Calculated properties

orthorhombic In₂GaAlP₄ [Fmm2]
functional: GFN1-xTB (tight binding)
mean atomic volume: 24 Å3/atom

monoclinic GaAlNP [Cm]
functional: MACE-MPA-0 (machine-learned potential)
remark: without LO-TO splitting
highest Γ-point phonon frequency: 614 cm^-1

hexagonal Ta₂AsP [P6̄m2]
functional: r2SCAN meta-GGA
mean atomic volume: 17 Å3/atom

tetragonal Ta₂NbWCo₁₂ [I4/mmm], -0.8% isotropic strain within the (001) plane
functional: DFT (PBE)
calculated E_g: 0.0 eV

rhombohedral zinc metastannate [R3c]
functional: DFT (PBE)
calculated smallest direct gap: 1.051 eV
expt.: band gap = 3.4 eV

tetragonal titanium orthosilicate [I4̄], +0.5% isotropic strain within the (110) plane
functional: DFT (PBE)
ε_⊥ (normal to the (110) plane): -0.738 %

HfSSe [P3m1], +2% biaxial strain in the (0001) plane, other dimensions held
functional: PBE+D3(BJ)
remark: without LO-TO splitting
highest Γ-point phonon frequency: 291 cm^-1

Cd₂ZnCl₆, sheet, strained +2.4% along both in-plane axes
functional: r2SCAN+D3(BJ)
EA: 3.3 eV

tetragonal HfSnGe₂O₈ [I4̄m2]
functional: MACE-MPA-0 (machine-learned potential)
softest optical mode frequency at q = 0 (negative if unstable): 107.9 cm^-1

trigonal Rb₄TiPtBr₁₂ [P3̄m1]
functional: DFT (PBEsol)
ρ: 4.439 g cm⁻³
mean nearest-neighbour distance: 2.725 Å
lattice parameter along the a axis: 7.261 Å
unit cell dimension c: 12.65 Å
Br-site bond distance averaged over the first neighbor shell: 2.491 Å

monoclinic MgCd₃Te₄ [Cc]
functional: DFT (PBEsol)
energy relative to the ordered Pm structure: -0.094 meV per atom

trigonal SnSi₃C₄ [P3m1], +1.5% isotropic strain within the (0001) plane
functional: GFN1-xTB (tight binding)
elastic strain energy: 7.876 meV per atom
average in-plane stress (tensile positive): 6.970 GPa

trigonal GST-147, +0.5% isotropic strain within the (0001) plane
functional: rev-vdW-DF2
mean atomic volume: 32 Å3/atom

rhombohedral TiSSe [R3m]
functional: LAK
remark: doubtful: it includes the strain energy of another functional's geometry
heat of formation: -1.2 eV atom⁻¹

rhombohedral TaMnMoP₃ [R3], in the TaWMoP₃ lattice
functional: DFT (PBE)
directionally averaged resistivity–mean free path product: 18.04 10⁻¹⁶ Ω m²
ρ_0λ within the basal plane: 19.91 10⁻¹⁶ Ω m²
ρλ along the c-axis: 15.18 10⁻¹⁶ Ω m²

rhombohedral Mg₂PBr [R3m], -2% isotropic strain within the (112̄0) plane
functional: GLLB-SC
remark: doubtful
directionally averaged hole effective mass (harmonic mean): 0.563 m0

Ge₂PBr, sheet, strained +1.2% along both in-plane axes
functional: HSE06 hybrid DFT
VBM depth below vacuum: 5.8 eV

rhombohedral silver chromium disulfide [R3m], +2% [0001] uniaxial strain
functional: HSE03
largest single-site spin moment (m_max): 3.104 μB
expt.: unstrained AgCrS2 (R3m): ordered moment = 2.66 μB (for Cr, 1.5 K, neutron powder diffraction)

TaWCrN3 [P3m1]
functional: HSE06 hybrid DFT
calculated E_g: 0.0 eV

BC8 tin, +1% [001] uniaxial strain
functional: GFN1-xTB (tight binding)
elastic strain energy: 0.285 meV per atom
uniaxial stress (tension positive): 0.313 GPa

monoclinic Sb₄S₄BrI₃ [Pm], +0.5% [001] uniaxial strain
functional: PBE+D3(BJ)
m_e*: 0.35 m0

tetragonal BaPbZrNbO₆ [P4/nmm]
functional: DFT (PBEsol)
mean atomic volume: 14 Å3/atom

cubic LiY₂Pt [Fm3̄m]
functional: DFT (PBEsol)
mean atomic volume: 21 Å3/atom

rhombohedral Ga₅Al₃P₄As₄ [R3m], +2% isotropic strain within the (101̄0) plane
functional: MACE-MPA-0 (machine-learned potential)
elastic strain energy: 7.905 meV per atom
average in-plane stress (tensile positive): 2.790 GPa

rhombohedral InScZnO₄ [R3m]
functional: HSEsol
calculated smallest direct gap: 3.438 eV

w-boron nitride [P6₃mc], -1% isotropic strain within the (101̄0) plane
functional: PET-OMat-S (machine-learned potential)
elastic strain energy: 3.756 meV per atom
average in-plane stress (tensile positive): -10.35 GPa

TiZrN2 [P-6m2]
functional: DFT (PBEsol)
remark: doubtful
average Fermi velocity: 4.274 10⁵ m/s

Mo2Se3Te [P-6m2], P3m1 order with 15% unlike pairs
functional: DFT-LDA
remark: doubtful: it includes the strain energy of another functional's geometry
relative energy taking the P3m1 atomic ordering with 6% unlike-species pairs as zero: 1.225 meV per atom

tetragonal Pb₃Hf₃Al₂C₂ [P4̄m2]
functional: PET-OMat-S (machine-learned potential)
mean atomic volume: 23 Å3/atom

Ti₂Sn₂S₇Se, sheet, ε = +3.2% along the shortest lattice translation, zero transverse strain
functional: DFT-LDA
density of states within about 0.2 eV of the Fermi energy: 0.155 states/eV per atom
uniaxial stress as force per unit width (positive for tension): 2.052 N/m

tetragonal Mg₂SSe [P4/mmm], +0.75% [110] uniaxial strain
functional: DFT (PBEsol)
mean atomic volume: 19 Å3/atom

ZrSSe, sheet, +3% biaxial strain in its plane
functional: GFN1-xTB (tight binding)
directionally averaged hole effective mass (harmonic mean): 0.557 m0
elastic strain energy: 14.71 meV per atom
average in-plane stress (tensile positive): 1.753 N/m